1. Al₇Cu₂₄Te (space group #221), (110) surface: r²SCAN surface formation energy 1.40 J m-2
2. Pd5AuSn2 (space group P4/mmm): PBEsol cell volume per atom 16.0 Å^3/atom
3. ZrPb₂O₆ (space group #136), (101) surface: r²SCAN surface formation energy 1.12 J m-2
4. GeSi2O6 (space group Pnma): HSE06 theoretical direct band gap 6.00 eV
5. WGa (space group P4/nmm): r²SCAN incompressibility 180 GPa
6. CuAlGe2P4 (space group Pc), (010) surface, slab: large: the study of adsorption in HSE06 (starting from r2SCAN's structures) HSE06-calculated hydrogen adsorption energy ΔE_H -0.51 eV
7. Ni₂ThY₂ (space group #71), (112) surface, non-spin-polarized: r²SCAN surface formation energy 1.21 J m-2
8. Mn₂CaP₂ (space group #164): r2SCAN, at 300 K with vibrations vibrationally corrected r²SCAN volume at 300 K 19.68 Å^3/atom
9. Cs2Rb3Ti8O18 (space group Pm): r²SCAN (remark: the magnetic order is undecided) magnetic moment per atom 0.03 Bohr magnetons per atom
10. Mn2FeNbO6 (space group R3): r2SCAN+U+rVV10 cell volume per atom 11.1 Å^3/atom
11. Mn2As (space group R-3m): r²SCAN cell volume per atom 16.3 Å^3/atom [experiment: Mn2As (P4/nmm): volume 14.86 Å³/atom (diffraction)]
12. PaNaO₃ (space group #161): r2SCAN+rVV10 formation energy from the elements -3.32 eV per atom
13. TaSbO₅ (space group #9): r²SCAN formation energy from the elements -2.27 eV per atom
14. Sc6Ta3C8 (space group P-31m), (2-1-12) surface: r²SCAN work function φ 3.85 eV
15. AlSO₄F (space group #2): r²SCAN ρ 3.11 g/cm3, signed distance to the hull of all other phases (positive above) -4 meV/atom, cohesive energy E_c 5.03 eV per atom
16. VAcO₄ (space group #141): r²SCAN ρ 5.79 g/cm3, cohesive energy E_c 6.55 eV per atom
17. Sn₃Sr₉O₂ (space group #164): HSE06 theoretical direct band gap 0.34 eV
18. clinoenstatite (MgSiO₃): NEVPT2 d–d excitation energy to the ³T_2(F) state of nickel(II) 1.05 eV, E(³T_1(F)) of Ni²⁺ 1.78 eV, Ni²⁺ ³A_2 → ³T_1(P) transition energy 3.38 eV
19. Y₃KTe₄ (space group #166): r2SCAN+rVV10 magnetic moment per atom 0.00 Bohr magnetons per atom
20. Ti₁₂Hf₃PtO₃₂ (space group #5): HSE06 cell volume per atom 10.6 Å^3/atom
21. HgBeTe2 (space group I-42d), (105) surface: r2SCAN+rVV10 (remark: may be polar) surface formation energy 0.46 J m-2
22. BiSr₅P₂F (space group #140): r²SCAN cell volume per atom 29.2 Å^3/atom
23. Y₇LaO₁₂ (space group #15), (110) surface: r²SCAN surface formation energy 1.22 J m-2
24. AuIn3O6 (space group P-1): r²SCAN incompressibility 171 GPa
25. Sn₄As₃ (space group #166): r2SCAN+rVV10, with faces that a learned potential relaxed and DFT didn't energy of formation of a 5 nm nanocrystal based on surface slabs optimised with an ML potential instead of DFT 0.034 eV per atom
26. TcBaO₃ (space group #221): r²SCAN incompressibility 179 GPa
27. BaH₂ (space group #225): HSEsol formation energy from the elements -0.58 eV per atom [experiment: BaH2 (Pnma): formation enthalpy -177 kJ/mol (298 K)]
28. Fe₈Sr₁₁BaO₂₄ (space group #8): r2SCAN+U maximum atomic magnetic moment μ_max 3.74 μ_B, saturation magnetic polarisation J_s 0.00 T, energy of the lowest non-ferromagnetic order relative to the ferromagnetic state -200 meV per magnetic atom
29. Ta₉Zr₄C₁₁ (space group #2): r²SCAN rigidity modulus 173 GPa, Young's modulus (Y) 421 GPa
30. Mg₅CaO₆ (space group #12): HSE06 cell volume per atom 10.1 Å^3/atom
31. PtIrCsSiAs (space group #44): PBEsol ρ 8.88 g/cm3, signed distance to the hull of all other phases (positive above) 131 meV/atom, D(E_F) 0.27 per eV per atom
32. IrCuO₂ (space group #166): r²SCAN ρ 9.78 g/cm3, signed distance to the hull of all other phases (positive above) 179 meV/atom, cohesive energy E_c 4.74 eV per atom